First-principles data

CdSb-type zinc monoantimonide was studied in PET-OMat-S+D3(BJ) (machine-learned potential), where its volume equals 24.0 Å³ per atom. Measurements on it find a volume of 24.41 Å³/atom (diffraction). Within PBE, B3NP2 (space group No. 36) is found to have a computed widest gap near the Fermi level of 1.687 eV and a computed gap between filled and empty levels of 1.687 eV. Within WC, a neutral H interstitial in Ba2NaOsO6 (space group Fm-3m) (30-atom cell) is found to have a net spin moment of the cell of 3.116 μB and a largest spin moment on one atom of 0.782 μB. BaSrNb2O6 (space group I4/mmm) was studied in r2SCAN, where its density of states within about 0.4 eV of the Fermi level equals 0.236 states/eV per atom. Ba2SbVO6 (space group Pm) was studied in LDA+U, where its net moment equals 0.08 μB per atom. BrMg2P (11-20) (space group No. 160) (thickness t = 4.2 Å) was studied in SCAN, where its computed band gap equals 2.19 eV. GeSi10Sn (space group No. 8) was studied in GLLB-SC, where its mean electron mass equals 0.27 electron masses. Within PBEsol, As2Ga3P (space group No. 44) is found to have a lattice constant a of 3.948 Å, a lattice constant b of 11.85 Å and a lattice constant c of 5.586 Å. Bi substituting for Se (site 4 of 4) in NbWMo2Se8 (space group P-6m2) (1 in 24) was studied in GFN1-xTB (tight binding) (remark: doubtful: it relaxed to a cell whose proportions differ from the given one's by over 8%), where its density of states within about 0.4 eV of the Fermi level equals 0.405 states/eV per atom. Within HSE06@PBE, MgSSeZn (11-20) (space group No. 156) (thickness t = 8.1 Å) is found to have a computed smallest direct gap of 3.558 eV. A sheet of NbS4Sn (space group No. 10) (1 layer thick) was studied in PBE, where its density of states within about 0.2 eV of the Fermi level equals 0.445 states/eV per atom. The (100) surface of cristobalite-type BAsO4 (space group I-4) (4.5 Å film) was studied in PBE+D3, where its electron affinity equals 3.65 eV. zinc germanium dinitride (11-20) (space group No. 156) (thickness t = 4.8 Å) was studied in PBE, where its ionization potential equals 5.61 eV. As2In4NP (space group No. 160) was studied in PBEsol, where its computed band gap equals 0.00 eV. Within PBE, rock-salt aluminium arsenide (001) (thickness t = 15.8 Å) is found to have a work function of 4.61 eV. rhombohedral boron nitride was studied in r2SCAN+rVV10, where its mean electron mass equals 0.49 electron masses. Within GLLB-SC, GaInSe2 (space group No. 186) is found to have a hole mass (harmonic mean over directions) of 0.212 m_e. GaIn2N6Sc3 (space group No. 12) was studied in PBE (remark: doubtful), where its hole mass (harmonic mean over directions) equals 0.423 m_e. Within PBE+D3(BJ), a sheet of GaInSeTe (space group No. 160) (3L) is found to have a cleavage energy of 0.33 J/m². CoRh (10-11) (space group No. 166) (thickness t = 9.0 Å) was studied in PBE, where its net moment equals 0.99 μB per atom. Within PET-OMat-S (machine-learned potential), an iron dopant on an aluminum site (Fe_Al) (site 3 of 4) in Al4TaTi (space group No. 38) (sublattice concentration 1/24) is found to have a substitution energy of 0.22 eV. Li4P3SbZn4 (space group No. 215) was studied in PBEsol, where its density equals 4.207 g/cm³, its mean distance to the nearest neighbour equals 2.505 Å, its lattice constant a equals 5.838 Å, its mean distance from P to its 8 nearest neighbours equals 2.496 Å and its mean distance from Sb to its 8 nearest neighbours equals 2.629 Å. Within PET-OMat-S (machine-learned potential), ZnIn2Te3Se (space group Cm) is found to have a volume of 33.7 Å³ per atom. A (0001) film of trisilicon tetranitride (around 7 angstroms thick, outermost nitrogen swapped out for antimony) was studied in PBEsol, where its mean distance to the nearest neighbour equals 1.794 Å, its height between the outermost atoms equals 8.592 Å and its distance from a replaced site to the nearest atom of the rest of the film equals 2.906 Å. Cd2Hg3S3Te3Zn (space group No. 8) was studied in Stillinger-Weber (force field), where its transverse speed of sound in a polycrystal equals 1.850 km/s and its elastic Debye temperature equals 202.5 K. Within MACE-MPA-0 (machine-learned potential), Ag3Al (space group No. 221) is found to have a shear modulus (Hill average) of 25.80 GPa, a Young's modulus (Hill average) of 70.06 GPa, an energy of mixing from Ag and Al in the Fm-3m structure of -47.97 meV/atom, a Poisson's ratio (Hill average) of 0.358, a longitudinal speed of sound in a polycrystal of 3.708 km/s and a transverse speed of sound in a polycrystal of 1.746 km/s. A lithium dopant on a zinc site (Li_Zn) in Mg3O5Zn2 (space group No. 12) (sublattice concentration 1/6) was studied in PBEsol, where its substitution energy equals 0.09 eV. A sheet of Bi3SbTe6 (space group No. 8) (2L) was studied in LDA, where its ionization potential equals 4.94 eV. Within PBE, BaO6RuSrTi (space group No. 99) is found to have a volume of 12.7 Å³ per atom. Within PET-OMat-S+D3(BJ) (machine-learned potential), a neutral tellurium-on-sulfur antisite defect (Te_S) (site 1 of 2) in Ga4S2SeTe (space group No. 156) (pure-element reservoirs, 32-atom supercell) is found to have a defect formation energy of 0.80 eV. Within PBEsol, a zinc dopant on an indium site (Zn_In) in GaInO3 (space group No. 155) (12.5% Zn substitution) is found to have a lattice constant a of 5.260 Å, a lattice constant c of 13.88 Å, a mean distance from the doped site to its 6 nearest neighbours of 2.137 Å and a change in volume per atom of -1.145 %. Pb substituting for Bi in a sheet of BiSbSeTe2 (1 in 4) was studied in PBE, where its lattice constant a equals 4.291 Å, its lattice constant b equals 7.428 Å, its height between the outermost atoms equals 7.218 Å, its mean distance from the doped site to its 6 nearest neighbours equals 3.120 Å and its change in area per atom equals 0.182 %.